First-principles data

In3PAs2 (P3m1), -1.5% biaxial strain in the (0001) plane
functional: LDA
calculated bandgap energy: 0.00 eV
measured: unstrained In3PAs2 (alloy, F-43m): band gap 0.7 eV (0 K, transmission edge and photoluminescence)

LaInTe3 (P3m1)
functional: GW (G0W0@PBE)
calculated bandgap energy: 0.97 eV

beta-quartz SiO2, -0.8% biaxial strain in the (0001) plane
functional: PBEsol
calculated bandgap energy: 5.62 eV
measured: unstrained SiO2 (phase not stated): band gap 9.0 eV (indirect)

Ba2HfPbO6 (P4/mmm), on the lattice of Ba2TiPbO6
functional: HSEsol
calculated bandgap energy: 1.68 eV

TaNbW2C4 (P2/m), +1% biaxial strain in the (100) plane
functional: PBE
calculated bandgap energy: 0.00 eV

LaYAl2O6 (P4/mmm)
functional: PW91
calculated bandgap energy: 3.18 eV

SiSe2 (I-42d)
functional: mBJ
calculated bandgap energy: 3.06 eV
measured: SiSe2 (phase not stated): band gap 2.4 eV

GaTe, sheet
functional: HSE06@PBE
calculated bandgap energy: 2.03 eV